Task: estimate the r2SCAN meta-GGA result for a sheet of TaWS2Te2.
Answer: E_f -0.57 eV atom⁻¹

In experiments on unstrained TiN (Fm-3m), the volume is 9.51 Å³/atom (diffraction).
Q: What does MEAM (force field) give for delta-titanium(III) nitride (+2% isotropic strain within the (110) plane)?
A: The volume per atom is 9.8 Å³ per atom.

Task: estimate the r2SCAN meta-GGA result for Sn4SiGe5 [No. 160].
Answer: volume per atom 27.3 Å³ per atom

Experimentally, CrAs (zincblende, F-43m) has a saturation moment per atom of 1.5 μB (film, 300 K, epitaxial on GaAs(001), field in plane, SQUID magnetometry).
Q: What does DFT-LDA give for NiAs-type chromium monoarsenide?
A: The net magnetic moment μ is 1.12 Bohr magnetons per atom.

Task: estimate the HSE06@PBE result for a freestanding sheet of MoWS4 (under an in-plane biaxial strain of -1.5%).
Answer: calculated direct band gap 2.421 eV

Q: What does PBE+rVV10L give for Ge2SbGaTe5 [No. 156] (+2% isotropic strain within the (0001) plane) (remark: doubtful)?
A: The electronic density of states near the Fermi level (within about 0.2 eV) is 0.226 states/eV per atom.

Q: What does DFT (PBE) give for PdCo3Te4 [No. 10] (remark: doubtful)?
A: The electronic density of states near the Fermi level (within about 0.2 eV) is 0.930 states/eV per atom.

Measurements on ZrSiO4 (body-centred tetragonal, I41/amd) find a band gap of 6.5 eV (approximate).
Q: What does HSE06@PBE give for zirconium(IV) silicate (ZrSiO4) [No. 46]?
A: The calculated VBM–CBM gap is 6.19 eV.

Task: estimate the PBE+U result for CrRuBa4O8 [No. 123].
Answer: volume per atom 15.5 Å³ per atom

Q: What does r2SCAN meta-GGA give for YNi2B2C [I4/mmm]?
A: The electronic density of states near the Fermi level (within about 0.2 eV) is 0.482 states/eV per atom.

Task: estimate the DFT (PBEsol) result for WHfN2 [No. 187] (+4.5% isotropic strain within the (0001) plane).
Answer: electronic density of states near the Fermi level (within about 0.2 eV) 0.444 states/eV per atom, average v_F 3.862 10⁵ m/s, elastic strain energy 63.77 meV/atom and average in-plane stress (tensile positive) 20.79 GPa

Q: What does DFT (PBE) give for SnHfO4 [No. 65] (+1% uniaxial deformation along [010])?
A: The calculated VBM–CBM gap is 2.38 eV.

In experiments on unstrained GeO2 (P42/mnm), the volume is 9.22 Å³/atom (diffraction).
Q: What does MACE-MPA-0 (machine-learned potential) give for tetragonal germanium oxide (+1.6% isotropic strain within the (001) plane)?
A: The volume per atom is 9.9 Å³ per atom.

Q: What does DFT (PBEsol) give for a freestanding sheet of calcium diiodide (CaI2)?
A: The nearest-neighbor distance averaged over all atoms is 3.110 Å, the z_max − z_min of the atomic positions is 3.526 Å, the unit cell dimension a is 4.438 Å and the mean bond length between the Ca site and its 6 nearest neighbours is 3.110 Å.

Task: estimate the SevenNet-l3i5 (machine-learned potential) result for HfPbO2S [No. 123] (at 3 GPa).
Answer: bulk modulus K 128 GPa

In the lab, Ni2Si (Pnma) shows a band gap of 0 eV (metallic, no gap).
Q: What does r²SCAN+rVV10 give for delta-dinickel silicide?
A: The calculated VBM–CBM gap is 0.00 eV.

Q: What does DFT (PBE) give for MgCdSSe [No. 156] (+1% isotropic strain within the (11-20) plane)?
A: The lattice strain Δd/d_0 of the (11-20) planes is -0.991 %.

Q: What does DFT (PBE) give for barium cadmium tantalate (Ba3CdTa2O9) [No. 164] (+0.75% isotropic strain within the (0001) plane)?
A: The CBM effective mass is 0.97 m₀.

As measured, WO2 (P21/c) has a volume of 11.09 Å³/atom (diffraction).
Task: estimate the DFT-LDA result for rutile WO2 [P42/mnm].
Answer: volume per atom 10.8 Å³ per atom

Q: What does DFT (PBEsol) give for Al2GaScN4 [No. 6] (+0.75% uniaxial deformation along [010])?
A: The static dielectric constant ε_0 is 10.7.

Task: estimate the MACE-MPA-0+D3(BJ) (machine-learned potential) result for In8Se7S [No. 8].
Answer: E_f -0.51 eV atom⁻¹

Q: What does PET-OMat-S (machine-learned potential) give for NbTaCN [No. 25] (+1% uniaxial deformation along [010])?
A: The elastic strain energy is 2.355 meV/atom and the applied uniaxial stress (σ > 0 for tension) is 6.598 GPa.

Q: What does rSCAN give for PdPtMg2 [No. 225]?
A: The electronic density of states near the Fermi level (within about 0.2 eV) is 0.347 states/eV per atom and the average v_F is 8.208 10⁵ m/s.

Task: estimate the DFT (PBE) result for Co3NiPt4 [Im-3m].
Answer: electronic density of states near the Fermi level (within about 0.2 eV) 1.622 states/eV per atom, spin polarization around the Fermi energy -83.91 % and maximum atom-resolved spin moment 2.069 Bohr magnetons